DFT results

At the PBEsol level, HgSe₂TeZn₂ in Cm, no. 8 shows a V/N of 26.2 Å³/atom. At the PBEsol level, Pt5NiAu4 in P4/mmm shows a formation energy from the elements of 0.04 eV per atom. At the PBEsol+SOC level, GaRh₂U₂ in P4/mbm, no. 127 (remark: doubtful) shows a calculated band-gap energy of 0.00 eV. According to LDA, Ti4Rh4Sb3As in P-43m has an E_onset (α = 10 μm⁻¹) of 1.762 eV, a R(589 nm) of 62.70 %, an index of refraction at 589 nm of 6.383, an Im(ñ) at 589 nm of 3.732, an index of refraction at 193 nm of 1.491 and an Im(ñ) at 193 nm of 2.208. At the MACE-MPA-0 (machine-learned potential) level, CoMnRhSi in F4̄3m, no. 216 ((001)-plane biaxial strain: -3%) shows a V/N of 12.2 Å³/atom. At the r²SCAN+D3(BJ) level, Br₄C₆O₆Ru₂ in C2/m, no. 12 (remark: doubtful) shows an electron effective mass of 3.26 mₑ. According to MS1, scandium(III) phosphate (ScPO₄) in Cmcm, no. 63 (remark: doubtful) has an orientationally averaged effective hole mass (harmonic average) of 1.935 mₑ. At the HSE06 level, CuNi₂Sn in P4/mmm, no. 123 (constrained to the Pd₂CuSn lattice) shows a calculated band-gap energy of 0.00 eV. According to r2SCAN, Al₃PtW₂ in R3̄m, no. 166 has a V/N of 14.6 Å³/atom. According to MACE-MPA-0+D3(BJ) (machine-learned potential), GeS₄Se₆Sn₄ in P3m1, no. 156 has a formation energy from the elements of -0.40 eV per atom. At the optB88-vdW level, CsKSe in P4/nmm, no. 129 (constrained to the CsTlSe lattice) shows an orientationally averaged effective hole mass (harmonic average) of 1.482 mₑ. At the vdW-DF-C09 level, Pd₂PtZn₆ in C2/m, no. 12 (-2.25% (001) biaxial strain, out-of-plane dimension fixed) shows a D(E) averaged from about 0.2 eV below to about 0.2 eV above E_F of 0.248 states/eV per atom. According to MACE-MPA-0 (machine-learned potential), Co₂MnTi in P4/mmm, no. 123 has a V/N of 12.4 Å³/atom. According to r2SCAN, AgCu₂MnSe₄ in P1, no. 1 has a D(E) averaged from about 0.4 eV below to about 0.4 eV above E_F of 0.666 states/eV per atom, a spin polarization near the Fermi level of 28.41 %, a maximum spin magnetic moment on a single atom of 3.817 μ_B and an energy relative to the I4̄2m ordering of 7.319 meV atom⁻¹. At the PBEsol level, Ge₂LaTa₂ in I4/mmm, no. 139 ((100)-plane biaxial strain: +0.75%) shows a D(E) averaged from about 0.2 eV below to about 0.2 eV above E_F of 0.336 states/eV per atom, an energy relative to the unstrained structure of 0.941 meV atom⁻¹ and a mean in-plane stress σ_∥ (positive = tensile) of 0.950 GPa. According to LDA, In₄SSe in P3̄m1, no. 164 has a D(E) averaged from about 0.4 eV below to about 0.4 eV above E_F of 0.278 states/eV per atom. At the HSE06 level, C₄Hf₂NbSi in P3m1, no. 156 shows a D(E) averaged from about 0.2 eV below to about 0.2 eV above E_F of 0.372 states/eV per atom. At the r2SCAN level, CrN₆Nb₃Zr₂ in P3m1, no. 156 shows a formation energy from the elements of -1.31 eV per atom. According to PBEsol, BeCs₂Si in Cmcm, no. 63 has a formation energy from the elements of 0.16 eV per atom. At the vdW-DF-C09 level, Se₆Sn₂V in C2/m, no. 12 (+3% axial strain along [010] at fixed cross-section) shows a D(E) averaged from about 0.2 eV below to about 0.2 eV above E_F of 0.568 states/eV per atom, a spin polarization near the Fermi level of 76.96 % and a maximum spin magnetic moment on a single atom of 1.322 μ_B. According to r2SCAN, lithium thioantimonate(III) (Li₃SbS₃) in R3̄, no. 148 ((0001)-plane biaxial strain: -2%) has an a-axis lattice constant of 6.968 Å, a c of 20.39 Å, a ρ of 2.774 g cm⁻³, an average nearest-neighbor distance ⟨d_NN⟩ of 2.432 Å, a shortest bond length from S to its first coordination sphere of 2.420 Å and a maximum first-shell bond length around sulfur of 2.501 Å. At the PET-OMat-S (machine-learned potential) level, MnP-type tungsten monophosphide in Pnma, no. 62 shows a V/N of 14.7 Å³/atom. In experiments on it, the volume is 14.39 Å³/atom (diffraction). According to HSE06, Be₄Mg₂Se₃Te₃ in P3m1, no. 156 (constrained to the Cd₂Be₄Se₃Te₃ lattice) has a calculated E_g (direct) of 2.042 eV and an orientationally averaged effective hole mass (harmonic average) of 0.456 mₑ. According to r2SCAN, Pb₂S₂Se₂SnZn in Pm, no. 6 has a calculated band-gap energy of 0.15 eV.